{"compound": "CuSiO3 (copper metasilicate)", "space_group": "Pmma", "system": "-3% [010] uniaxial strain", "method": "rVV10", "remark": "not the ground state", "net magnetic moment μ [μ_B/atom]": 0.20}
{"compound": "tetragonal SiS2", "space_group": "I-42d", "system": "+1.5% uniaxial strain along [110]", "method": "AM05", "theoretical smallest valence-to-conduction band gap at the same k-point [eV]": 3.288}
{"compound": "CdHgZn2Te4", "space_group": "I-4", "method": "DFT (LDA)", "lowest Γ-point phonon frequency excluding acoustic modes (imaginary reported as negative) [cm⁻¹]": 35.31}
{"compound": "CaMnF6", "space_group": "R-3m", "system": "in the SrMnF6 lattice", "method": "vdW-DF-C09", "largest atomic spin magnetic moment [Bohr magnetons]": 2.648}
{"compound": "RuNi3Si8", "space_group": "Pm-3m", "system": "+0.8% (001) biaxial strain", "method": "DFT-HSE06", "electronic DOS in a window of about ±0.4 eV centered on the Fermi energy [states/eV per atom]": 0.171}
{"compound": "LuCo2Ge2", "space_group": "I4/mmm", "system": "-3% [001] uniaxial strain", "method": "DFT-r2SCAN", "lattice parameter a [Å]": 3.916, "c [Å]": 9.695, "ρ [g cm⁻³]": 9.785, "average distance from each atom to its closest neighbor [Å]": 2.441, "shortest Ge–neighbor distance in the first coordination shell [Å]": 2.294, "longest Ge–X distance (X = first-shell neighbor) [Å]": 2.458}
{"compound": "Cr5Ta", "space_group": "P6/mmm", "method": "DFT-HSE06", "remark": "doubtful: differences from other cells or methods may come from unequal k-meshes, smearings or other settings", "electronic DOS in a window of about ±0.2 eV centered on the Fermi energy [states/eV per atom]": 0.488}
{"compound": "RbNaPH", "space_group": "P3m1", "method": "rMGGAC", "electron effective mass m* [mₑ]": 0.36}
{"compound": "Hf3N4 (hafnium(IV) nitride)", "space_group": "C2/m", "system": "-1.5% (001) biaxial strain", "expt.": "unstrained Hf3N4 (I-43d): band gap = 1.8 eV (at an unstated temperature, by x-ray absorption and emission)", "method": "DFT (LDA)", "theoretical E_gap [eV]": 0.74}
{"compound": "monoclinic HfO2", "space_group": "P21/c", "system": "-1% biaxial strain in the (010) plane", "method": "DFT-r2SCAN", "energy relative to the unstrained structure [meV atom⁻¹]": 2.152, "mean biaxial stress (tension positive) [GPa]": -2.724}
{"compound": "Mo2P3", "space_group": "P-6m2", "system": "+1.5% (0001) biaxial strain", "method": "DFT-HSE06", "theoretical E_gap [eV]": 0.00}
{"compound": "HfZrO", "space_group": "P3m1", "method": "DFT-HSE06", "lowest Γ-point phonon frequency excluding acoustic modes (imaginary reported as negative) [cm⁻¹]": 114.6}
{"compound": "WTeO6", "space_group": "R-3", "method": "DFT-r2SCAN", "theoretical E_gap [eV]": 2.42}
{"compound": "MgSc2GeO6", "space_group": "P-3m1", "system": "+1.6% biaxial strain in the (0001) plane", "method": "SevenNet-l3i5 (machine-learned potential)", "remark": "without LO-TO splitting", "ω_max(Γ) [cm⁻¹]": 744}
{"compound": "quaternary Heusler MnCoNiAl", "expt.": "MnCoNiAl (alloy, Pm-3m): saturation moment per atom = 1.175 μB (5 K, magnetisation isotherm to 50 kOe)", "method": "DFT-r2SCAN", "net magnetic moment μ [μ_B/atom]": 1.25}
{"compound": "Mg2AgZnHg2", "space_group": "C2/m", "method": "DFT-PBEsol", "electronic DOS in a window of about ±0.4 eV centered on the Fermi energy [states/eV per atom]": 0.282, "highest Γ-point phonon frequency of the simulation cell [cm⁻¹]": 234.3}